First-principles data

MgZn4O5 (R3m) by rigid-ion Morse (force field) -> lowest optical phonon at the zone centre (negative if imaginary) 54.64 cm⁻¹
MgZnO2 (P-3m1), -1.2% [11-20] uniaxial strain by DFT-PBEsol -> lowest optical phonon at the zone centre (negative if imaginary) 79.69 cm⁻¹
MgSn7O8 (R3m) by SevenNet-l3i5+D3(BJ) (machine-learned potential) -> volume 18.7 Å³/atom
Y3Sc2InN6 (Cm) by DFT-PBEsol -> hole mass (harmonic mean over directions) 0.544 m_e
cubic perovskite SrTiO3, +2% [110] uniaxial strain by DFT-PBEsol -> electron effective mass 0.54 m_e [expt.: SrTiO3 (Pm-3m): electron mass = 1.8 mₑ (roughly, a density-of-states mass, at light doping, below 9 K, from the electronic specific heat, on Nb-doped single crystals)]
TaWC2 (R-3m), (10-10)-plane biaxial strain: -1.5% by DFT-PBEsol -> volume 10.3 Å³/atom
GeSi3 (R-3m) by DFT-r2SCAN -> density of states within about 0.2 eV of the Fermi level 0.421 states/eV per atom, mean Fermi velocity 8.815 10⁵ m/s
Mg2TiGeO6 (R3), uniaxially strained by +1% along [0001], zero transverse strain by DFT (LDA) -> mean distance to the nearest neighbour 1.893 Å, shortest distance from Mg to its first shell of neighbours 2.022 Å, longest distance from Mg to its first shell of neighbours 2.156 Å